At the DFT-r2SCAN level, tetragonal Hf3Mn2 [I4/mmm, #139] shows a bulk modulus B0 of 84 GPa.
According to DFT-r2SCAN, hexagonal TbAuBi [P6_3mc, #186] has a shear modulus of elasticity of 10 GPa and an E of 29 GPa.
At the DFT-r2SCAN level, BaIr [P4/mmm] shows a density of 10.31 g/cm3, a cohesion energy of 4.21 eV/atom and a DOS(EF) of 0.529 per eV per atom.
At the r2SCAN+rVV10 level, CrVS3 [R3c] shows a largest local moment of 2.82 μB, a saturation magnetization of 0.68 T, an absolute spin polarisation at the Fermi level of 100 % and an energy of the lowest non-ferromagnetic order relative to the ferromagnetic state of 1.6 meV per magnetic atom.
At the DFT-HSE06 level, monoclinic K2LaBiTe4 [P2/m, #10] shows a mean atomic volume of 38 Å^3/atom.
According to DFT-r2SCAN, orthorhombic Ba2AsF [Pmmn, #59] has a formation energy of -2.4 eV/atom.
According to DFT-PBEsol, tavorite-type basic iron sulfate has a density of 3.32 g/cm3.
According to DFT-PBE, Ag2F9 [P321] has a density of 3.55 g/cm3, a ΔE vs. competing phases of 85 meV/atom, a cohesion energy of 2.07 eV/atom and a DOS(EF) of 0.51 per eV per atom.
According to DFT-r2SCAN, hexagonal HfPdAl [P-62c, #190] has a density of 9.99 g/cm3, a ΔE vs. competing phases of -38 meV/atom, a cohesion energy of 5.45 eV/atom and a DOS(EF) of 0.41 per eV per atom.
According to r2SCAN+rVV10, trigonal Rb2CrF6 [P-3m1, #164] (remark: the magnetic order is undecided) has a magnetic moment of 0.2 μB per atom.
At the DFT-r2SCAN level, orthorhombic KTaS3 [Cmc2_1, #36] shows a calculated band gap of 0.4 eV.
When NaLa2OsO6 (P21/c) is measured, the volume is 13.38 Å³/atom (294 K, diffraction). At the DFT-PBE level, double perovskite NaLa2OsO6 shows a mean atomic volume of 14 Å^3/atom.
According to DFT-r2SCAN, monoclinic MnScF6 [C2/m, #12] has a mean atomic volume of 19 Å^3/atom.
According to r2SCAN+rVV10, RbCu2As4 [P42/mmc] has a mean atomic volume of 23 Å^3/atom.
At the DFT-r2SCAN level, Cs2NaCeBr6 double perovskite shows a density of 3.92 g/cm3, a ΔE vs. competing phases of 0 meV/atom and a cohesion energy of 3.54 eV/atom.
Experiment gives LiInS2 (Pna21) a band gap of 3.57 eV (orthorhombic wurtzite-type (beta-NaFeO2 type), single crystal, 300 K, optical absorption edge). According to DFT-HSE06, β-NaFeO2-type lithium indium sulfide has a calculated band gap of 3.3 eV.